First-principles data

Al1 N2 W1 (P3m1, no. 156) by GGA-PBE → volume per atom 11.3 A^3/atom
Co1 Mn1 (P$\bar{6}$m2, no. 187) by GGA-PBEsol → volume per atom 10.0 A^3/atom
Bi1 Li1 O3 (R$\bar{3}$c, no. 167) by GGA-PBEsol → volume per atom 12.0 A^3/atom
Sb2S3 (Pnma) by PBE+D3(BJ) → volume per atom 23.4 A^3/atom; vs expt.: volume 24.37 Å³/atom (diffraction)
As1 Ga1 Sc2 Ta2 (F222, no. 22) by GGA-PBE → volume per atom 18.3 A^3/atom
ordered InSe$_{0.5}$S$_{0.5}$ (P2$_1$/m, no. 11) by PET-MAD-S 1.6+D3(BJ) (machine-learned potential) → volume per atom 25.1 A^3/atom
Bi1 Ge2 Sb3 Te8 (Pm, no. 6) by MACE-MPA-0 (machine-learned potential) → volume per atom 30.9 A^3/atom
Cd2Sn2AsP3 (C2) by r²SCAN → volume per atom 26.2 A^3/atom
Al2 B3 Ga1 N3 P3 (P$\bar{6}$2m, no. 189) by DFT-LDA → volume per atom 14.3 A^3/atom
ordered Sn$_{0.25}$Si$_{0.25}$Ge$_{0.5}$ (P$\bar{4}$m2, no. 115) by GFN1-xTB (tight binding) → volume per atom 25.2 A^3/atom
Fe4 Mn3 Pt1 (P4/mmm, no. 123) by PET-OMat-S (machine-learned potential) → volume per atom 11.9 A^3/atom
chalcopyrite LiInTe$_2$ by PET-OMAD-S (machine-learned potential) → volume per atom 32.4 A^3/atom
PdNiGe2 (Pmn21) by GGA-PBE → volume per atom 15.2 A^3/atom
ordered Al$_{0.5}$Ga$_{0.5}$B$_5$N$_5$As (P1, no. 1) by GFN1-xTB (tight binding) → volume per atom 12.4 A^3/atom
ZnSiO3 (C2/m) by GGA-PBEsol → volume per atom 9.5 A^3/atom; vs expt.: ZnSiO3 (C2/c): volume 11.05 Å³/atom (diffraction)
Mo1 W2 (I4/mmm, no. 139) by GGA-PBEsol → volume per atom 15.6 A^3/atom